[HSE06] Pd₂Pt₃, (110) thin film, about 8 Å thick ({100} on the underlying cubic axes), with Ni for the outermost Pd: net magnetization = 0.6 μB per atom
[PBEsol] In2VO5 [Cmcm], (001) surface, 10.3 Å film: net magnetization = 0.1 μB per atom
[r2SCAN] NiNaRb₂F₆ [Fm-3m] (remark: doubtful: the run may have ended in a false, metastable or unconverged electronic or spin state): net magnetization = 0.3 μB per atom
[PBEsol] FeCoPd4 [P4/mmm], (101) surface, 10.5 Å film: net magnetization = 1.1 μB per atom
[TM] NiCo₄Fe₅ [P4/m]: net magnetization = 2.2 μB per atom; vs experiment: NiCo4Fe5 (alloy, Im-3m): saturation moment per atom 2.126 μB (300 K, VSM saturation at room temperature)
[HSE12s] vanadium diselenide (VSe₂) [Cmcm]: net magnetization = 0.3 μB per atom
[HSE06] Ni4Au2Ag3 [C2/m]: net magnetization = 0.4 μB per atom
[r²SCAN+rVV10] Ni₄Co₂La₃(010) surface [C2/m], 4.0 Å film: net magnetization = 0.4 μB per atom
[PBEsol] NiRh₄(001) surface [Immm], 6.6 Å film (remark: doubtful): net magnetization = 0.3 μB per atom
[r²SCAN+rVV10] nickel chloride (NiCl₂) [P6₃mc], isolated sheet, 3 layers: net magnetization = 0.7 μB per atom
[LDA] samarium nitride (SmN) [Fm-3m]: net magnetization = 2.5 μB per atom; vs experiment: net moment 0.0175 μB/atom (roughly, with spin and orbital parts nearly cancelling)
[PBEsol] FeInCu₂Se₄(100) surface [I-42m], 11.3 Å film: net magnetization = 0.4 μB per atom